## RbKAuAs [P2₁/m]
PBEsol results
E_f: -0.47 eV per atom

## Mg₂SiS₄ [P3̄m1]
PBEsol results
bulk modulus: 56 GPa

## In₂PSb [P4̄m2], under an applied pressure of 4.5 GPa
PBEsol results
V/N: 22.2 A^3/atom

## SrAl₂S₄ [I422]
vdW-DF2 results
G_Hill: 22.09 GPa
Hill-averaged Young's modulus: 55.11 GPa
C11: 53.45 GPa
C12: 24.56 GPa
C13: 17.46 GPa

## VRuCoGa [P4mm]
PET-OMat-S (machine-learned potential) results
E_f: -0.31 eV per atom

## CsKNa₂Mg₄As₄ [I4mm]
PBE0 results
calculated direct band gap: 2.125 eV

## Pt₄Cu₃Al [I4/mmm]
PET-OMAD-S (machine-learned potential) results
G_Hill: 70.35 GPa
Hill-averaged Young's modulus: 188.8 GPa
C11: 287.3 GPa
C12: 148.2 GPa
C13: 174.1 GPa
C33: 228.3 GPa

## YPt2Ge2 [P4/nmm]
PBEsol results
V/N: 18.1 A^3/atom

## Pt₁₀PbGe [Pmmm]
HSE06 results
V/N: 15.7 A^3/atom

## TiNbPd₄ [C2/m]
MACE-MPA-0 (machine-learned potential) results
G_Hill: 54.82 GPa
Hill-averaged Young's modulus: 148.3 GPa
Poisson's ratio ν_H in the Hill approximation: 0.352
isotropic aggregate V_P: 4.915 km s⁻¹
transverse acoustic velocity v_T in polycrystalline form: 2.348 km s⁻¹
Debye temperature Θ_D from the average sound velocity: 313.5 K

## Li₃N [Pm3̄m]
PBEsol results
V/N: 14.3 A^3/atom
measured: Li3N (P6/mmm): volume = 11.36 Å³/atom (diffraction)

## CsBiS2 [R3m]
r²SCAN results
remark: without LO-TO splitting
highest-frequency Γ mode without LO–TO splitting: 252 cm-1